{"compound": "Ge3Si", "space_group": "#186", "system": "-0.8% biaxial strain in the (0001) plane", "method": "GGA-PBEsol", "cell parameter a [Å]": 3.935, "c-axis length [Å]": 13.04, "calculated density [g cm⁻³]": 4.674, "nearest-neighbor distance averaged over all atoms [Å]": 2.407, "shortest Si nearest-neighbour distance [Å]": 2.397, "largest Si–ligand distance in the first coordination shell [Å]": 2.406}
{"compound": "MoCl3", "system": "nanosheet, +3.6% biaxial strain in its plane", "method": "rSCAN", "largest on-site spin moment [μ_B]": 0.814}
{"compound": "CuAuTe2", "space_group": "#166", "method": "GGA-PBE", "enthalpy of formation [eV/atom]": 0.0}
{"compound": "SnGe2C3", "space_group": "#44", "method": "GGA-PBEsol", "ε(0)": 12}
{"compound": "W3MoSe8", "space_group": "#187", "system": "on the lattice of W3MoS8", "method": "DFT-LDA", "harmonic average of the effective mass of holes over crystal directions [m₀]": 0.806}
{"compound": "YLuAl2O6", "space_group": "#121", "method": "GGA-PBEsol", "calculated min. direct gap [eV]": 3.703}
{"compound": "HfTiO4", "space_group": "#119", "system": "-1% biaxial strain in the (001) plane", "method": "PBE+U", "total energy per atom referenced to zero strain [meV atom⁻¹]": 2.283, "direction-averaged in-plane stress σip (positive for tension) [GPa]": -2.763}
{"compound": "BC2P", "space_group": "#17", "system": "-3.6% uniaxial strain along [100], other dimensions held", "method": "GLLB-SC", "calculated min. direct gap [eV]": 1.264}
{"compound": "MgZn6O7", "space_group": "#44", "system": "+2% biaxial strain in the (001) plane", "method": "GGA-PBE", "average electron effective mass [m₀]": 0.17}
{"compound": "Ga2PAs", "space_group": "#31", "system": "+2% biaxial strain in the (001) plane, other dimensions held", "method": "HSE06@PBE", "calculated band gap [eV]": 1.5, "expt.": "unstrained Ga2PAs (alloy, F-43m): band gap 2.0 eV (300 K)"}
{"compound": "HfZrGe2O8", "space_group": "Pmmm", "method": "GGA-PBE", "harmonic average of the effective mass of holes over crystal directions [m₀]": 2.189}
{"compound": "W4S3Se5", "space_group": "Cm", "system": "Cm order with 50% unlike pairs", "method": "PBE+D3(BJ)", "calculated band gap [eV]": 0.8}
{"compound": "calcite-type InBO3", "space_group": "#167", "system": "-1% biaxial strain in the (0001) plane", "method": "PET-MAD-S 1.6 (machine-learned potential)", "total energy per atom referenced to zero strain [meV atom⁻¹]": 2.093, "direction-averaged in-plane stress σip (positive for tension) [GPa]": -3.217}
{"compound": "Ni2PClBr2", "system": "nanosheet", "method": "RPBE", "magnetic moment [μB/atom]": 0.2}
{"compound": "spinel ZnCr2S4", "space_group": "#227", "method": "r²SCAN+rVV10", "average electron effective mass [m₀]": 0.31}
{"compound": "delta-HfN", "method": "MS2", "c44 [GPa]": 120.1, "Poisson's ratio (Voigt–Reuss–Hill average)": 0.263, "polycrystalline longitudinal elastic wave velocity vl [km/s]": 6.056, "transverse acoustic velocity vT in polycrystalline form [km/s]": 3.434, "elastic-constant Debye temperature TD [K]": 505.7, "expt.": "C44 150 GPa (rock salt), Poisson's ratio 0.25 (cubic), Debye temperature 421 K (B1, calorimetric, computed per mole of metal atoms only, low-temperature specific heat)"}